r2SCAN+SOC predicts that electrons in the conduction band of Ca5SeS4 [C2/m, No. 12] has a Seebeck coefficient at 600 K and a carrier concentration of 1e+18 cm⁻³ of -592 μV K⁻¹, a Seebeck coefficient at 600 K and a carrier concentration of 1e+19 cm⁻³ of -394 μV K⁻¹, a Seebeck coefficient at 600 K and a carrier concentration of 1e+20 cm⁻³ of -205 μV K⁻¹ and a Seebeck coefficient at 600 K and a carrier concentration of 1e+21 cm⁻³ of -65 μV K⁻¹.

DFT-r2SCAN predicts that SmCrS3 [Pnma] (at 600 K) has a median vg of heat-carrying phonons along the direction of lowest κ of 2.0 km/s and a median phonon scattering time for heat-carrying modes in the direction of poorest heat conduction of 6.6 ps.

r2SCAN+rVV10 predicts that Ca2InAlSe5 [Cmc2_1, No. 36] (absolute temperature 300 K) has an a-axis κph within one 100 nm crystallite of 1.6 W/(m K), a κL ∥ b (within one 100 nm grain) of 0.48 W/(m K) and an intragranular κ_lat along the c axis (grain size 100 nm) of 0.61 W/(m K).

DFT-r2SCAN predicts that Cu6GeWS8 [P63mc] has a shortest Ge–S bond length of 2.25 Å, a shortest W–S bond length of 2.25 Å and a shortest Cu–S bond length of 2.28 Å.

r2SCAN+U and HSE06 gives NiCr2O4 [I41/amd] a frequency of the most intense IR-active phonon of 469 cm^-1, an integrated intensity of the strongest infrared absorption band of 1847 km/mol, a combined IR intensity of all vibrational modes of 4507 km/mol and a maximum polar LO phonon wavenumber of 711 cm^-1.

DFT-r2SCAN gives GdBi2O4Br [P4/mmm, No. 123] a mean atomic volume of 18 Å3/atom. In experiments on it, the volume is 17.40 Å³/atom (diffraction).

DFT-HSE06 predicts that tritin tetroxide [P2_1/c, No. 14] has an ε_inf of 5.37, an index of refraction (n) of 2.32, a birefringence of 0.133, a sub-bandgap reflectance of 0.158 and a high-frequency polarizability α∞ of 16.0 Å³ per formula unit.

r2SCAN+rVV10 gives RhSb3S8 [R-3m, No. 166] a 1D u_rms(Rh) at 0 K of 0.035 Å, a 1D u_rms(Sb) at 0 K of 0.039 Å and a 1D u_rms(S) at 0 K of 0.054 Å.